Simulation summary

hybrid DFT (HSE06) run on (0 1 0) ordered CdS0.75Te0.25 surface (Cm), film thickness 4.2 Å finished: E_surf = 0.23 J/m²
r2SCAN+rVV10 run on I2N2S (P21/c), freestanding sheet, thickness 1 layer finished: electron affinity = 3.82 eV
GW (G0W0 from r2SCAN) run on hafnium oxide (P42/nmc) finished: computed direct gap Eg,dir = 6.425 eV [lab value: HfO2 (monoclinic, P21/c): smallest direct gap 5.61 eV (powder, 300 K, diffuse reflectance)]
DFT-PBEsol run on GePt2Y (Pnma) finished: mean atomic volume = 17.8 A^3/atom
hybrid DFT (HSE06) run on BN4PSi (R3), neutral fluorine interstitial defect, 49-atom supercell, referenced to the pure elements (remark: doubtful: it includes the strain energy of another functional's geometry) finished: formation energy E_f = -0.66 eV
hybrid DFT (HSE06) run on Al3BaMg9 (C2/m), substitutional zinc on the magnesium site (10-fold site), site fraction 1/36 finished: substitutional energy = -0.21 eV
r2SCAN+D3(BJ)-ATM+SOC run on (11-20) cesium tribromide surface (R-3m), film thickness 16.0 Å finished: valence band maximum below the vacuum level = 6.37 eV
DFT (r2SCAN) run on Sr2CaInN (P4/mmm), Ba substituting for Sr, 1 in 12 finished: substitutional energy = 0.35 eV
DFT (r2SCAN) run on Ti3W3Al2 (R32), (10-10) surface, 8.2 Å film finished: computed E_gap = 0.00 eV
DFT-PBEsol run on Cr2Rh3Zn (P4/mmm) finished: mean atomic volume = 13.2 A^3/atom
MACE-MPA-0 (machine-learned potential) run on CaLa2Zn3 (P4/mmm), substitutional cadmium on the zinc site (next to 4 Ca and 4 La), site fraction 1/12 finished: substitutional energy = -0.11 eV
HISS run on Ti13Ni2 (P-1), (110) surface, 8.3 Å film finished: electron work function = 3.57 eV
DFT-PBEsol run on Al5Pt11 (P2/m), substitutional iridium on the platinum site (site 1 of 7), site fraction 1/22 finished: D(E) averaged from about 0.4 eV below to about 0.4 eV above EF = 0.366 states/eV per atom
r2SCAN+D3(BJ) run on C2Nb5 (P-1) finished: D(E) averaged from about 0.4 eV below to about 0.4 eV above EF = 0.585 states/eV per atom
DFT-PBEsol run on α-silver aluminate, substitutional mercury on the aluminum site, site fraction 1/7 (remark: doubtful: the moment doesn't fit the electron count, so bands are partly filled on this k-mesh) finished: net spin magnetic moment per cell = 0.860 μB, largest single-site spin moment (m_max) = 0.107 μB
SevenNet-0 (machine-learned potential) run on Co2La9Sn3 (P-3m1), neutral missing tin atom (site 1 of 2), 28-atom supercell, referenced to the pure elements finished: formation energy E_f = 2.24 eV